Calculated properties

Q: What does DFT (PBEsol) give for cubic elemental rhodium (#225)?
A: The D(E) averaged from about 0.2 eV below to about 0.2 eV above EF is 1.273 states/eV per atom, the average Fermi velocity is 6.180 10⁵ m/s, the Voigt–Reuss–Hill shear modulus is 175.1 GPa, the E_VRH is 439.1 GPa, the elastic constant C11 is 472.9 GPa and the elastic constant C12 is 209.6 GPa.
In experiments on it, the shear modulus is 153 GPa, the Young's modulus is 386 GPa (293 K, 99% purity), the C11 is 413 GPa (fcc, 300 K) and the C12 is 193.5 GPa (single crystal, 300 K).

Task: estimate the DFT (r2SCAN) result for hexagonal C2TiW (#187).
Answer: D(E) averaged from about 0.2 eV below to about 0.2 eV above EF 0.444 states/eV per atom